Computed values

HfSe2 (space group P63mc); HSE12; theoretical smallest direct gap: 2.511 eV; vs measured: HfSe2 (1T, P-3m1): smallest direct gap = 2.02 eV (reflectivity)
BaGeAs2O8 (space group C2/m), -1% biaxial strain in the (001) plane; DFT-LDA; theoretical smallest direct gap: 3.188 eV
rhombohedral GaAuO$_2$ (space group R$\bar{3}$m, no. 166); HSE; theoretical smallest direct gap: 2.925 eV
half-Heusler IrTaGe, (110)-plane biaxial strain: +1.6%; DD-PBE0; theoretical smallest direct gap: 1.731 eV